Simulation summary

Q: What does HSE06 hybrid DFT give for the zirconium tantalum platinum germanide ZrTa3Pt2Ge4 (Cm, #8) (uniaxially strained by -0.5% along [001])?
A: The volume per atom is 17 Å3/atom.

Task: estimate the r2SCAN meta-GGA result for Hf4TeS (Pmma).
Answer: volume per atom 22 Å3/atom

Q: What does DD-r2SCANH give for the lutetium niobium oxide Lu3NbO7 (Pnma, #62)?
A: The theoretical minimum direct band gap is 5.005 eV.
In experiments on Lu3NbO7 (alloy, Fm-3m), the band gap is 3.8 eV (absorption edge in optical transmission).

Q: What does HSE06 hybrid DFT give for cubic TiAl3 (uniaxially strained by -2% along [110])?
A: The volume per atom is 15 Å3/atom.

Task: estimate the r2SCAN meta-GGA result for the niobium iron silicide NbFe2Si (Fm-3m, #225).
Answer: near-Fermi-level density of states (DOS, window half-width ≈ 0.2 eV) 0.625 states/eV per atom, mean Fermi velocity ⟨vF⟩ 1.793 10⁵ m/s, degree of spin polarisation around EF 97.06 % and highest spin magnetic moment among all atomic sites 0.702 μ_B

Task: estimate the HSE06+D3(BJ) result for C7H9NO6S (P-1, #2) (pressurized to 1 GPa).
Answer: theoretical minimum direct band gap 4.266 eV

Task: estimate the PET-OMat-S (machine-learned potential) result for intermetallic NbW2Al (P4/mmm, #123) (P4/mmm-type order, 33% pairs of dissimilar atoms).
Answer: relative energy E_rel (reference: I4/mmm ordering) -88.89 meV atom⁻¹

Task: estimate the DFT-LDA result for B2 PdAl (Pm-3m, #221).
Answer: compression modulus 182 GPa

Task: estimate the PET-MAD-S 1.6 (machine-learned potential) result for ordered Al1.5Ga2.5C3 (Pm, #6).
Answer: volume per atom 12 Å3/atom

Q: What does PET-OMat-S (machine-learned potential) give for NaCl-type ErP (biaxial ε∥ = +2.4%, (110) plane) (remark: not the ground state)?
A: The elastic strain energy is 13.72 meV atom⁻¹ and the mean in-plane stress σ∥ (positive = tensile) is 4.039 GPa.

Task: estimate the DFT-LDA result for the magnesium hafnium boride MgHf2B6 (P6/mmm, #191) (using the MgTi2B6 cell parameters).
Answer: near-Fermi-level density of states (DOS, window half-width ≈ 0.2 eV) 0.138 states/eV per atom

Q: What does DFT (PBEsol) give for MnTe (R-3m)?
A: The near-Fermi-level density of states (DOS, window half-width ≈ 0.4 eV) is 0.437 states/eV per atom and the highest spin magnetic moment among all atomic sites is 3.997 μ_B.
In the lab, MnTe (NiAs type, P63/mmc) shows an ordered moment of 5 μB (for Mn).

Task: estimate the SevenNet-l3i5 (machine-learned potential) result for NaBe4Bi3 (R-3m) (remark: doubtful: it relaxed to a cell whose proportions differ from the given one's by over 8%).
Answer: volume per atom 21 Å3/atom

Q: What does rev-vdW-DF2 give for C4H6As10 (P2_1/c, #14) (remark: doubtful: it includes the strain energy of another functional's geometry)?
A: The formation enthalpy is 0.6 eV/atom.

Q: What does DFT (PBEsol) give for CrCo2CuN (P4/mmm)?
A: The theoretical E_gap is 0.0 eV.

Task: estimate the SCAN+rVV10 result for AuS2I (C222_1, #20).
Answer: formation enthalpy -0.2 eV/atom